Computed values

Formula; Symmetry; Case; Theory; Remark; Result; experiment
YAgTe₂; P4̄2₁m; V_Te (q = 0); r2SCAN+rVV10; -; net magnetic moment of the vacancy supercell relative to the pristine supercell 0.00 Bohr magnetons; -
PHSF₂; P2₁/c; -; HSE06; -; computed E_g^dir 5.62 eV; -
Hf₂Ni₂Pd (103) surface; I4/mmm; no spin; r2SCAN; -; E_surf 2.03 J/m^2; -
Th₅Tc₃; P6₃/mcm; -; r2SCAN+rVV10; -; net magnetic moment μ 0.00 μB per atom; -
HfTaV4; F-43m; -; r2SCAN; -; computed band-gap energy 0.00 eV; -
Ru₃Ir₇ (510) surface; C2/m; -; r2SCAN; -; workfunction 5.35 eV; -
Y₇Au₃; P6₃mc; -; r2SCAN; -; "ρ_calc 7.14 g/cc; formation energy with respect to competing phases 41 meV/atom; cohesive energy (E_coh) 4.51 eV/atom; electronic DOS g(E_F) 0.88 per eV per atom"; -
Ba₂Ag₂Te₃; C2/m; -; HSE06; -; "computed E_g^dir 2.09 eV; computed E_g (with SOC) 1.78 eV"; -
Ta₇S₁₂; C2/m; -; r2SCAN+D4; -; average volume per atom 18.7 Å³/atom; -
PdGeS₃; C2/m; Sn_S; the study of a defect (r2SCAN+rVV10, against HSE06's band edges); -; E_f(defect) at E_F = (E_V + E_C)/2 for the most favorable chemical potentials 2.18 eV; -
Y₂MnS₄; Cmc2₁; -; r2SCAN+rVV10; -; "flatness of the minimum-surface-energy crystal shape 1.051; Wulff-averaged surface energy 0.84 J/m^2"; -
SmInS3; Pnma; -; HSE06; 4f moments left out; net magnetic moment μ 0.00 μB per atom; -
trigonal lanthanum trifluoride; -; no spin; r2SCAN; -; average volume per atom 13.7 Å³/atom; LaF3 (P-3c1): volume = 13.80 Å³/atom (diffraction)
2H-silver cobalt oxide; P6₃/mmc; -; r2SCAN+rVV10; -; "ρ_calc 7.68 g/cc; formation energy with respect to competing phases -107 meV/atom; cohesive energy (E_coh) 4.50 eV/atom"; -
MnCoAl2; I4/mmm; (111) surface; r2SCAN; -; workfunction 4.25 eV; -
MgSiAsP; I212121; -; r2SCAN; -; net magnetic moment μ 0.00 μB per atom; -